DFT results

With r²SCAN, we obtain for rhombohedral RbLaIn2I6 (R3, No. 146) (remark: without LO-TO splitting) a maximum zone-center phonon frequency (no LO-TO splitting) of 127 1/cm.
With HSE06, we obtain for trigonal PbHgS2 (P3m1, No. 156) a calculated electronic band gap of 1.29 eV.
Calculations on orthorhombic ordered Mg0.2Cd0.8S0.4Se0.6 (Imm2, No. 44) (ε_biax = +3% in the (001) plane) with PBEsol yield a mean atomic volume of 26.6 Å³/atom.
Calculations on orthorhombic ordered Pd3In1.5Ga0.5Hf (Cmmm, No. 65) with r²SCAN yield a unit-cell parameter a of 4.646 Å, a b of 13.70 Å, a c lattice constant of 6.522 Å, a crystallographic density D_x of 11.28 g/cm³ and a mean distance to the closest neighbouring atom of 2.750 Å.
With r²SCAN, we obtain for monoclinic Rb2AcBiS4 (P2/m, No. 10) (4 GPa) a mean atomic volume of 28.5 Å³/atom.
Calculations on monoclinic NaAuF4 (C2/m, No. 12) with PBEsol yield a direction-averaged optical dielectric constant of 2.351 and a polarization-averaged long-wavelength refractive index of 1.533.
With HSE06, we obtain for monoclinic Cs5RbCl2Br4 (C2/m, No. 12) a calculated electronic band gap of 5.50 eV.
Calculations on triclinic ZnScGaSe2STe (P1, No. 1) with MACE-MPA-0+D3(BJ) (machine-learned potential) yield an aggregate shear-wave velocity V_S of 1.742 km/s and a θ_D^el of 195.8 K.
With vdW-DF-cx, we obtain for rhombohedral InC3O6H3 (R3m, No. 160) a mean atomic volume of 9.0 Å³/atom.
Calculations on tetragonal ordered In0.5Al0.5P (P-4m2, No. 115) (ε_biax = +3% in the (100) plane) with r²SCAN yield a lowest zone-centre optic mode frequency (negative when imaginary) of 65.53 1/cm, a direction-averaged optical dielectric constant of 8.610 and a polarization-averaged long-wavelength refractive index of 2.934. Measurements on In0.5Al0.5P (alloy, F-43m) find a refractive index of 2.9251 (film, at 1735.21 nm, spectroscopic ellipsometry at 1.735 µm).
With HSE06, we obtain for rhombohedral Ti2NiAl3 (R-3m, No. 166) a B_0 of 139 GPa.
With PET-OMAD-S (machine-learned potential), we obtain for ε-HfH2 (I4/mmm) a B_0 of 155 GPa.
With r²SCAN, we obtain for monoclinic Ti2HgIBr3 (Cm, No. 8) (remark: doubtful: the gap is so narrow that the bands may be inverted) a harmonic mean of the directional hole effective masses of 1.756 m_0.
Calculations on monoclinic ordered Sn0.5Ge0.25Si0.25O2 (C2/m, No. 12) with r²SCAN yield a mean atomic volume of 10.2 Å³/atom.
With RPA@r2SCAN, we obtain for Sr2CN2F2 (P-3m1) an E_form of -2.29 eV/atom.
Calculations on Mo3C2 (C2/m) with optB86b-vdW (remark: doubtful: it includes the strain energy of another functional's geometry) yield an E_form of -0.11 eV/atom. In experiments on Mo3C2 (phase not stated), the formation enthalpy is -64 kJ/mol.